Simulation summary

1. Sr3PaO6 (strontium protactinium oxide) (#14): r2SCAN volume per atom 16.6 Å³ per atom
2. CaGaO(BO3) (#37): HSE06 volume per atom 13.5 Å³ per atom; vs experiment: volume = 13.38 Å³/atom (diffraction)
3. zirconium silicon sulfide (ZrSiS) (#129): r2SCAN+rVV10 volume per atom 17.0 Å³ per atom; vs experiment: volume = 16.95 Å³/atom (diffraction)
4. Cd2Zn2Te3Se (#5): r2SCAN volume per atom 30.1 Å³ per atom
5. Na2SO3 (P-3): HSE06 volume per atom 13.3 Å³ per atom; vs experiment: volume = 13.10 Å³/atom (diffraction)
6. TbO(NO3) (#39): r2SCAN+rVV10 volume per atom 12.0 Å³ per atom
7. ThCoSn (P-62m): r2SCAN volume per atom 21.0 Å³ per atom
8. strontium orthoborate (Sr3(BO3)2) (#12): r2SCAN volume per atom 13.3 Å³ per atom; vs experiment: Sr3(BO3)2 (R-3c): volume = 13.48 Å³/atom (diffraction)
9. Hf-Tc-Au compound Hf3Tc2Au (#123): r2SCAN volume per atom 18.0 Å³ per atom
10. B3 magnesium telluride: r2SCAN volume per atom 33.8 Å³ per atom; vs experiment: MgTe (P63mc): volume = 33.00 Å³/atom (diffraction)
11. Sr3Ga2N4 (strontium gallium nitride) (#52): r2SCAN volume per atom 16.1 Å³ per atom
12. ZrRhP (Pnma): r2SCAN+rVV10 volume per atom 15.2 Å³ per atom
13. ordered ZrGe0.125Si0.875 (#2): r2SCAN volume per atom 17.8 Å³ per atom
14. ScOsB2 (Pnma): r2SCAN volume per atom 11.3 Å³ per atom
15. Pd-Sn compound Pd13Sn2 (#2): r2SCAN volume per atom 15.5 Å³ per atom
16. Y11RhF36 (yttrium rhodium fluoride) (#1): PBE0 volume per atom 11.7 Å³ per atom